Calculated properties

crystal & space group & system & method & remark & cell volume per atom [Å^3/atom] & experimental value \\
\hline
wurtzite aluminium arsenide & No. 186 & - & DFT-LDA & - & 22.4 & AlAs (F-43m): volume = 22.67 Å³/atom (diffraction) \\
Al1 O2 S1 Sb1 & No. 99 & - & DFT-LDA & - & 14.3 & - \\
Heusler TaCo$_{2}$Al & - & (001) in-plane biaxial strain of -0.75% & EAM (force field) & - & 13.8 & - \\
Ga1 In3 Se2 Y4 & No. 6 & +0.8% [010] uniaxial strain & GGA-PBEsol & - & 24.0 & - \\
TaMoNiPt & Pmmm & - & GGA-PBEsol & - & 14.4 & - \\
CaPtPb2O6 & Cmmm & +3% uniaxial strain along [100] & MACE-MPA-0 (machine-learned potential) & - & 15.1 & - \\
Nb2 Tl1 & No. 139 & - & GGA-PBEsol & - & 19.1 & - \\
Mg3PdAl3Ge2 & P-62m & - & GGA-PBEsol & - & 17.5 & - \\
Ga1 N3 Sc2 & No. 164 & (0001) in-plane biaxial strain of -1% & GGA-PBEsol & - & 10.4 & - \\
Cd2 Pb4 Se5 Te1 & No. 164 & (0001) in-plane biaxial strain of -0.75% & r2SCAN+SOC & - & 27.8 & - \\
Ca1 N1 Pd1 Si1 & No. 129 & - & HSE & - & 15.7 & - \\
Al5 As3 In1 P3 & No. 156 & - & r²SCAN & - & 22.5 & - \\
RuS2 & P42/mnm & - & DFT-LDA & - & 16.6 & RuS2 (Pa-3): volume = 14.72 Å³/atom (diffraction) \\
Mg5S4Te & I-4m2 & - & HISS & - & 24.4 & - \\
Bi1 Ca1 Cu1 Te3 & No. 11 & - & PET-OMat-S (machine-learned potential) & - & 30.9 & - \\
CrAs$_{2}$ (chromium diarsenide) & No. 58 & - & r²SCAN & not the ground state; doubtful: it relaxed to a cell whose proportions differ from the given one's by over 8% & 18.3 & - \\
3R-molybdenum(IV) selenide & - & - & HSE06+D3 & - & 20.1 & - \\
alpha-Ti & P63/mmc & - & DFT-LDA & - & 16.1 & volume = 17.66 Å³/atom (diffraction) \\
Fe3 Ir3 Nb2 Ni3 V1 & No. 2 & - & SevenNet-l3i5 (machine-learned potential) & - & 13.2 & - \\
Be1 Cd4 Te5 & No. 160 & - & GGA-PBEsol & - & 31.7 & - \\
NiCu2Al & P4/mmm & - & r²SCAN & - & 11.6 & - \\
Cd1 In4 Mg1 O8 & No. 216 & - & PET-MAD-S 1.6 (machine-learned potential) & - & 13.3 & - \\
BaAg2SiSeS3 & Cm & - & HSE & - & 24.1 & - \\
Ca2Ir2GaSi & P4mm & - & revTPSS & - & 20.2 & - \\
Ni3ZnC & Pm-3m & +1.6% biaxial strain in the (001) plane & GGA-PBEsol & - & 10.5 & - \\
InS & Pnnm & -0.5% biaxial strain in the (100) plane & r2SCAN+rVV10 & - & 23.7 & unstrained InS (Pnnm): volume = 23.29 Å³/atom (diffraction) \\
Ca1 Cu2 S2 Se2 Si1 & No. 42 & - & GGA-PBEsol & doubtful: it relaxed to a cell whose proportions differ from the given one's by over 8% & 20.6 & - \\
Mg1 Se4 W1 & No. 15 & - & DFT-LDA & - & 23.5 & - \\
As1 Cu1 In2 Se2 & No. 119 & (001) in-plane biaxial strain of +3% & r²SCAN & - & 26.4 & - \\
Ta2WB6 & R-3m & - & N12 & - & 9.0 & - \\
Al2 Ga1 N3 & No. 139 & P = 5 GPa & r2SCANh & - & 8.4 & - \\
Al1 Ga3 N1 Sb3 & No. 25 & - & r²SCAN & - & 23.0 & - \\